We ran TASK on Pd3V2S8 (P-3m1) and found that its average electron effective mass is 0.83 m_0.

When Au1 Cu5 Sn2 (No. 25) is calculated with SevenNet-l3i5 (machine-learned potential), the bulk modulus B is 101 GPa.

We ran r2SCAN+rVV10 on Mo1 Nb1 Te6 W1 (No. 8) and found that its mean Te-site bond distance (CN = 3) is 2.745 Å.

When SrZrSe3 (Pnma) (-0.5% uniaxial strain along [001]) is calculated with HSE06 hybrid DFT, the calculated minimum direct band gap is 0.913 eV.

When Ni2In-type strontium fluoride is calculated with HSE06 hybrid DFT, the atomic volume is 14.4 Å³/atom. As measured, SrF2 (Fm-3m) has a volume of 16.26 Å³/atom (diffraction).

We ran HSE06+D3 on Br2 S2 Ti1 (No. 12) and found that its calculated band gap E$_g$ is 2.01 eV.

We ran r2SCAN meta-GGA on C1 Cr1 Fe2 Sn1 (No. 123) (remark: doubtful) and found that its atomic volume is 12.4 Å³/atom.

We ran r2SCAN meta-GGA on Ge7 Si1 (No. 115) (+3% [001] uniaxial strain) and found that its mean transverse strain ε$_{trans}$ is -0.786 %.

When Co6Pt2FeNi (Amm2) is calculated with DFT (PBEsol), the atomic volume is 11.7 Å³/atom.

When Cl5 La2 Na2 Sb1 (No. 139) (1 GPa) is calculated with r2SCAN+D3(BJ), the a-axis lattice constant is 6.062 Å, the cell length c is 17.55 Å, the mass per unit volume is 3.208 g/cm3 and the ⟨d$_{NN}$⟩ is 2.860 Å.

When HfZr3O8 (P1) is calculated with AM05, the calculated minimum direct band gap is 4.040 eV.

When Ga2 Ge1 O5 (No. 15) is calculated with HSE06 hybrid DFT, the calculated minimum direct band gap is 3.480 eV.